Within PBEsol, Ni<sub>5</sub>Cu<sub>3</sub>Al<sub>4</sub> in P3m1 (external pressure of 5 GPa) is found to have a V/N of 11.2 A^3/atom.
Within PBE+U, Li<sub>4</sub>Cu<sub>2</sub>Mn<sub>2</sub>O<sub>7</sub> in C2/m is found to have a V/N of 9.5 A^3/atom.
Within PBEsol, GaAl<sub>5</sub>Sb<sub>6</sub> in Cm is found to have a V/N of 29.2 A^3/atom.
Ba<sub>2</sub>ZrSnO<sub>6</sub> in P4/mmm was studied in SevenNet-l3i5+D3(BJ) (machine-learned potential), where its V/N equals 14.8 A^3/atom.
In the lab, unstrained Ni2CuSn (Fm-3m) shows a volume of 13.05 Å³/atom (diffraction). Within MACE-MPA-0 (machine-learned potential), Ni<sub>2</sub>CuSn in P3m1 (biaxially strained by -1.5% in the (0001) plane) is found to have a V/N of 13.1 A^3/atom.
Within SevenNet-0 (machine-learned potential), ZrWN<sub>2</sub> in P-6m2 is found to have a V/N of 13.2 A^3/atom.
Within PBE, Cd<sub>3</sub>Ag<sub>5</sub> in Pm is found to have a V/N of 19.1 A^3/atom.
Within PBEsol, PtNi3Al4 in R3 (-0.5% uniaxial strain along [0001]) is found to have a V/N of 12.7 A^3/atom.
Within PET-MAD-S 1.6 (machine-learned potential), CdHgAsCl in R3m is found to have a V/N of 30.1 A^3/atom.
Within vdW-DF-cx, InGaP<sub>2</sub> in R-3m is found to have a V/N of 19.1 A^3/atom.
Measurements on SnSb (Fm-3m) find a volume of 28.79 Å³/atom (diffraction). rock-salt SnSb in Fm-3m was studied in PET-MAD-S 1.6 (machine-learned potential), where its V/N equals 28.7 A^3/atom.
LiPtF<sub>6</sub> in R-3 was studied in PET-OMat-S (machine-learned potential), where its V/N equals 13.3 A^3/atom.
Experimentally, unstrained ZnO (P63mc) has a volume of 11.90 Å³/atom (293 K, diffraction). rock-salt ZnO in Fm-3m (biaxially strained by +2% in the (111) plane) was studied in PBE, where its V/N equals 10.4 A^3/atom.
Experimentally, Hf (P63/mmc) has a volume of 22.35 Å³/atom (diffraction). Hf in Fm-3m was studied in PBEsol, where its V/N equals 21.5 A^3/atom.
Within PBE, LiNiO<sub>6</sub>Cl in P312 (biaxially strained by +1% in the (11-20) plane) is found to have a V/N of 10.1 A^3/atom.
Cd<sub>8</sub>Se<sub>3</sub>Te<sub>5</sub> in Pm (-1.2% axial strain in the [010] direction) was studied in r²SCAN, where its V/N equals 32.7 A^3/atom.
Ni<sub>3</sub>Au<sub>3</sub>Sn<sub>2</sub> in R-3m was studied in PET-OMat-S (machine-learned potential), where its V/N equals 16.7 A^3/atom.
Within PBE+U, MgCr3Fe2O8 in Cm is found to have a V/N of 11.1 A^3/atom.
PbCaZrSnO<sub>6</sub> in F-43m was studied in PBEsol, where its V/N equals 13.6 A^3/atom.
ThCr<sub>2</sub>Si<sub>2</sub> in I4/mmm (biaxially strained by +1% in the (001) plane) was studied in PET-OMat-S (machine-learned potential), where its V/N equals 17.4 A^3/atom.
Within PET-OMat-S (machine-learned potential), Ni<sub>5</sub>Zn<sub>4</sub>Ga in P4/m (-3.6% axial strain in the [001] direction) is found to have a V/N of 12.0 A^3/atom.
Within CHGNet 0.3.0 (machine-learned potential), CdHgSeTe in R3m (external pressure of 3 GPa) (remark: doubtful: it relaxed to a cell whose proportions differ from the given one's by over 8%) is found to have a V/N of 30.6 A^3/atom.
Ga3P2Sb in I-4m2 (-4.5% biaxial strain in the (110) plane) was studied in PET-MAD-S 1.6+D3(BJ) (machine-learned potential), where its V/N equals 21.4 A^3/atom.
CdMnSeTe in R3m was studied in LDA (remark: not the ground state), where its V/N equals 28.2 A^3/atom.